cubic Cs2AgSbBr6: theory against experiment

Lattice constant a: calculated: GGA-PBE 11.37 Å; HSE 11.31 Å | measured: 11.158 Å (single crystal, single-crystal X-ray diffraction)
Band gap: calculated: HSEsol 1.57 eV; AM05 0.81 eV; PBE+D3 0.89 eV; DFT-LDA 0.48 eV; HSE 1.63 eV; GW (G0W0@r2SCAN) 2.00 eV; MGGAC 1.56 eV; r²SCAN 1.11 eV; LAK 1.38 eV; GGA-PBE 0.87 eV; GGA-PBEsol 0.64 eV | measured: 1.64 eV (double perovskite, indirect)